Comparing methods with experiment: volume

Eu2Zn2As3 (C2/m)
- calculated, GGA-PBE: 23.02 Å³/atom
- calculated, PBE+U: 23.91 Å³/atom
- calculated, r2SCAN meta-GGA: 22.78 Å³/atom
- lab: 23.24 Å³/atom (173 K, diffraction)

iseite (Mn2Mo3O8)
- calculated, GGA-PBE: 11.58 Å³/atom
- calculated, DFT-LDA: 10.73 Å³/atom
- calculated, GGA-PBEsol: 11.13 Å³/atom
- lab: 11.50 Å³/atom (diffraction)

eta-phase Zr3V3O
- calculated, r2SCAN meta-GGA: 15.94 Å³/atom
- lab: 16.09 Å³/atom (diffraction)

K3As11 (Pbcn)
- calculated, r2SCAN+rVV10: 29.97 Å³/atom
- lab: 30.00 Å³/atom (diffraction)

Na2Yb2B2TeO10 (P21/c)
- calculated, r2SCAN meta-GGA: 11.74 Å³/atom
- lab: 11.72 Å³/atom (293 K, diffraction)

C12H14MgN4O10 (P-1)
- calculated, r2SCAN+rVV10: 9.09 Å³/atom
- lab: 9.51 Å³/atom (292 K, diffraction)

LiRuIn2 (Fm-3m)
- calculated, GGA-PBEsol: 16.58 Å³/atom
- calculated, DFT-LDA: 16.02 Å³/atom
- calculated, GGA-PBE: 17.34 Å³/atom
- lab: 16.69 Å³/atom (diffraction)

MgAg (Pm-3m)
- calculated, PET-OMAD-S (machine-learned potential): 17.65 Å³/atom
- calculated, DFT-LDA: 16.93 Å³/atom
- calculated, r2SCAN meta-GGA: 17.92 Å³/atom
- lab: 16.85 Å³/atom (diffraction)
- lab: 18.00 Å³/atom (diffraction)
- lab: 18.16 Å³/atom (diffraction)